At the hybrid DFT (HSE06) level, AuSbAs (P213) (at 1 GPa) shows a theoretical bandgap of 0.00 eV.
At the GW (G0W0 from r2SCAN) level, C₂Br₆Se (P2₁/m) (external pressure of 3 GPa) shows a theoretical bandgap of 1.96 eV.
According to mBEEF, hafnium vanadium oxide (HfVO₄) (C2/m) ((001) plane strained biaxially by +1.6%) has a theoretical bandgap of 0.99 eV.
At the hybrid DFT (HSE06) level, CrPt2In (P4/mmm) shows a theoretical bandgap of 0.00 eV.
According to BEEF-vdW, molybdenum indium oxide (MoInO₄) (Cmmm) has a theoretical bandgap of 0.37 eV.
Experiment gives unstrained AgInSe2 (chalcopyrite, I-42d) a band gap of 1.2 eV (direct). According to DD-r2SCANH, silver indium selenide (AgInSe₂) (P4₂/m) (+1% strain applied along the [100] axis) has a theoretical bandgap of 4.00 eV.
At the GW (G0W0 from PBEsol) level, Zn₆STe₅ (P3m1) ((101̄0) plane strained biaxially by -3%) shows a theoretical bandgap of 1.25 eV.
According to BEEF-vdW, MnCo intermetallic (Pnma) has a theoretical bandgap of 0.00 eV.
In the lab, unstrained UAsTe (UGeTe type, I4/mmm) shows a band gap of 0 eV (metallic, no gap). According to hybrid DFT (HSE06), UAsTe (P4/nmm) ((001) plane strained biaxially by +1.5%) has a theoretical bandgap of 0.00 eV.
According to hybrid DFT (HSE06), In3NP2 (P3m1) (-1.6% biaxial strain in the (0001) plane) has a theoretical bandgap of 0.00 eV.
At the DFT-LDA level, Ga₄InAs₂Sb₃ (Imm2) shows a theoretical bandgap of 0.00 eV.
At the DFT (PBEsol) level, silver lithium iridium hydride (AgLi₂IrH₆) (P3̄m1) ((0001) plane strained biaxially by -0.5%) shows a theoretical bandgap of 1.58 eV.
At the DFT (PBEsol) level, Sc₂PAs (P6₃/mmc) shows a theoretical bandgap of 0.00 eV.
At the GW (G0W0 from PBEsol) level, barium lanthanum oxide (Ba₂La₂O₅) (P2₁/c) (+1.5% biaxial strain parallel to (001), zero out-of-plane strain) shows a theoretical bandgap of 5.35 eV.
According to DFT (r2SCAN), stannite Cu2CdSiTe4 (I-42m) (-1.2% biaxial strain in the (110) plane) has a theoretical bandgap of 0.63 eV.
At the sX-LDA level, MgCd3Zn2Se6 (Cm) (-0.5% biaxial strain in the (001) plane) shows a theoretical bandgap of 1.70 eV.
Experiment gives Ga2AlN3 (alloy, P63mc) a band gap of 4.09 eV (film, photoluminescence peak). According to hybrid DFT (HSE06), gallium aluminum nitride (Ga₂AlN₃) (C222₁) has a theoretical bandgap of 3.84 eV.
At the DFT-LDA level, thallium lithium manganese hydride (Tl₂LiMnH₆) (P3̄m1) (external pressure of 2 GPa) shows a theoretical bandgap of 0.00 eV.
At the hybrid DFT (HSE06) level, scandium aluminum oxide (Sc₃AlO) (Pm3̄m) shows a theoretical bandgap of 0.00 eV.
At the hybrid DFT (HSE06) level, BaNiPb₂ intermetallic (Cmcm) shows a theoretical bandgap of 0.00 eV.
At the DFT (r2SCAN) level, RbKCo4Te4 (C2/m) (spins alternating (110) planes) shows a theoretical bandgap of 0.00 eV.
At the HISS level, Fe₇InCN (P4/nmm) shows a theoretical bandgap of 0.00 eV.
According to DFT (r2SCAN), antiperovskite Ba3SnO (Pm-3m) (-1.5% biaxial strain in the (001) plane) has a theoretical bandgap of 0.00 eV.
According to DFT (PBEsol), CF₄ (C2/c) (external pressure of 8 GPa) has a theoretical bandgap of 10.23 eV.
At the LMBJ level, magnesium cadmium zinc oxide (Mg₂CdZn₂O₅) (I4̄m2) shows a theoretical bandgap of 2.76 eV.
At the GW (G0W0 from HSE06) level, Ag₂CdSnSTe₃ (Cm) (ordering with Cm symmetry, 50% of pairs unlike) shows a theoretical bandgap of 0.78 eV.
At the hybrid DFT (HSE06) level, Mg2HgS2Te (I-4m2) (on the lattice of Cd2HgS2Te) shows a theoretical bandgap of 1.71 eV.
According to HISS, nickel platinum telluride (NiPtTe₁₀) (C2/m) ((001) plane strained biaxially by +1%) has a theoretical bandgap of 0.00 eV.
According to HISS, PtRh₃Al intermetallic (Imm2) has a theoretical bandgap of 0.00 eV.
At the hybrid DFT (HSE06) level, Pb2LiCuS2F2 (P-4m2) (-2.4% biaxial strain in the (001) plane) shows a theoretical bandgap of 2.15 eV.
At the r2SCAN+D4 level, Hg₂SiSe₄ (I4̄2m) (constrained to the Hg₂SiS₄ lattice) shows a theoretical bandgap of 1.31 eV.
According to DFT (PBEsol), HfSi₃Se₈ (C2/m) has a theoretical bandgap of 0.00 eV.